| Crystal | Space group | Functional | Volume [Å³ per atom] | measured |
|---|---|---|---|---|
| VOF | Pnma | GGA-PBEsol | 9.7 | - |
| VNbO4 | Pmma | GGA-PBEsol | 17.6 | - |
| ZrIBr | Cm | rVV10 | 30.2 | - |
| Nb3Co | Pm-3n | GGA-PBEsol | 15.8 | - |
| RuNi | P3m1 | GGA-PBEsol | 12.1 | - |
| Mn5FeC2 | Pmn2_1 | GGA-PBEsol | 8.8 | - |
| AgAuHgO4 | P-1 | r²SCAN | 13.1 | - |
| Al3BNP3 | Cm | GGA-PBEsol | 15.5 | - |
| Cu3Sn | P6_3/mmc | GGA-PBEsol | 13.9 | Cu3Sn (Cmcm): volume 14.27 Å³/atom (293 K, diffraction) |
| ZnGa2Se3Te | C2 | DFT-LDA | 24.7 | - |
| YScTa2Ir4P4 | Pm | PET-OMAD-S (machine-learned potential) | 17.7 | - |
| ZrCuSi2 | P4/nmm | GGA-PBEsol | 15.1 | - |